Calculated properties

SrGdBi (I4/mmm, no. 139) was studied in r²SCAN+rVV10, where its particle elongation (Gibbs–Wulff construction) equals 1, its equilibrium morphology flatness equals 1.44, its relative area of the most exposed facet family in the Wulff construction equals 48 %, its area-weighted mean surface energy from the Wulff construction equals 0.65 J m⁻², its ΔEf (5 nm particle) equals -0.719 eV/atom and its sphericity (Wulff construction) equals 0.89.
ThFeC (P42/mmc, no. 131) was studied in DFT (r2SCAN), where its cell volume per atom equals 17 Å^3/atom.
Within hybrid DFT (HSE06), MnGa2F6 (C2/c, no. 15) is found to have a calculated min. direct gap of 5.31 eV and a calculated Eg^SOC of 5.31 eV.
Within DFT (r2SCAN), Ti2Mo3Si3 (101) (I4/m, no. 87) is found to have a vacuum work function of 4.0 eV.
Within DFT (r2SCAN), KBiO2 (C2/c, no. 15) is found to have a bulk elastic modulus of 33 GPa.
Na12Co4NbO4(CO3)4(PO4)3 (P1) was studied in Slack's formula on r²SCAN+U's elastic constants, where its lattice thermal conductivity at room temperature from the Slack model equals 0.5 W m⁻¹ K⁻¹.
Within a hybrid's calculation of manganese's light (HSE06 ΔSCF on r²SCAN+U's structure, scaled to measurement), MgGeTeO6 (P-31c, no. 163) is found to have an emission energy Eem of Mn²⁺ of 2.073 eV.
Ni6Pt5 (P1, no. 1) was studied in DFT (r2SCAN), where its magnetic moment equals 0.6 μ_B/atom.
YZrRu2 (110) (P4/mmm, no. 123) was studied in DFT (r2SCAN), where its vacuum work function equals 3.8 eV.
Na3GdI3Cl3 (R3) was studied in hybrid DFT (HSE06), where its calculated min. direct gap equals 4.34 eV.
Sc2AgGe2 (P4/mbm, no. 127) was studied in DFT (r2SCAN), where its density ρ equals 6.09 g/cc, its E_hull (compound itself excluded from the hull) equals 41 meV atom⁻¹, its cohesive energy of the solid equals 4.41 eV/atom and its electronic DOS g(EF) equals 0.51 per eV per atom.
A neutral aluminum-site vacancy in 211 MAX phase Zr2AlC (Al-rich growth conditions) was studied in DFT (r2SCAN), where its formation energy equals 2.4 eV.
Within r²SCAN+U, ilmenite-type CuVO3 (R-3) is found to have a magnetic moment of 0.0 μ_B/atom.
Within DFT (r2SCAN), fergusonite PrNbO4 is found to have a formation energy per atom of -3.4 eV/atom.
Hf2CuGa3 (Cm, no. 8) was studied in r²SCAN+rVV10, where its magnetic moment equals 0.0 μ_B/atom.
Sr2Mn3O8 (R-3m, no. 166) was studied in DFT (r2SCAN), where its cell volume per atom equals 13 Å^3/atom.
Within r²SCAN+rVV10, Hg8Zn3TiTe12 (-111) (P1, no. 1) is found to have a surface energy per unit area of 0.3 J m⁻².
Within DFT (r2SCAN), Ca2Ga2O5 (Ima2, no. 46) is found to have a cell volume per atom of 12 Å^3/atom.
Within DFT (r2SCAN), Sc2AlSe (Cmcm, no. 63) is found to have a density ρ of 3.93 g/cc, an E_hull (compound itself excluded from the hull) of 13 meV atom⁻¹, a cohesive energy of the solid of 4.69 eV/atom and an electronic DOS g(EF) of 0.48 per eV per atom.
Within the study of a defect in HSE06 (with r²SCAN's lattice and size correction), aluminum at the calcium position in CaTi3O7 (Pnma, no. 62) is found to have a HSE06 donor ionization energy of 0.97 eV and a deepest defect level from the nearest band edge (HSE06) of 0.97 eV.
Within DFT (r2SCAN), YPd5P (113) (P4/mmm, no. 123) is found to have a surface energy per unit area of 1.4 J m⁻².
Mg4Te3Se (Pmn21, no. 31) was studied in DD-r²SCANH with spin-orbit coupling, where its calculated bandgap energy equals 3.9 eV.
Nb2ReB2 (P4/mbm, no. 127) was studied in DFT (r2SCAN), where its cell volume per atom equals 12 Å^3/atom.
Within the study of adsorption in HSE06 (starting from r²SCAN's structures), Cu2InGaTe4 (110) (I-4, no. 82) is found to have an adsorption energy E_ads of CO calculated with the HSE06 hybrid functional of -0.43 eV.
BaSrZnP2 (Cmc21, no. 36) was studied in r²SCAN+rVV10, where its cell volume per atom equals 28 Å^3/atom.
Within B3LYP, Cu8CdZn15Al8S32 (I-4) is found to have a calculated Eg^SOC of 3.06 eV, a density ρ of 3.64 g/cc and an E_hull (compound itself excluded from the hull) of 3 meV atom⁻¹.
TmZnAlGe2 (10-11) (P3m1, no. 156) (slab: large) was studied in BEEF-vdW, on RPBE's structures, where its H adsorption energy (BEEF-vdW) equals -0.047 eV, its BEEF-vdW-computed energy of adsorption for CO equals -0.63 eV and its BEEF-vdW adsorption energy of H relative to that of CO equals 0.58 eV.
Within DFT (r2SCAN), quaternary Heusler VFeCoAl (F-43m) is found to have a bulk elastic modulus of 181 GPa.
Bi4Ta2O11 (P-1, no. 2) was studied in the Bethe-Salpeter equation (on r²SCAN's bands), where its Bethe-Salpeter binding energy Eb of the first singlet exciton equals 0.421 eV, its splitting between the lowest singlet and the lowest bright exciton equals 160 meV, its energy difference ΔE between the first non-dark singlet state and the lowest singlet state equals 76 meV and its exciton singlet–triplet splitting equals 49.0 meV.
KC4O3N2H4Br (P21/c, no. 14) was studied in hybrid DFT (HSE06), where its calculated bandgap energy equals 4.5 eV.
Within DFT (r2SCAN), hexagonal BiPO4 (P3121, no. 152) is found to have a magnetic moment of 0.0 μ_B/atom.
Within DFT (r2SCAN), Ti2CO (R-3m, no. 166) is found to have a cell volume per atom of 10 Å^3/atom.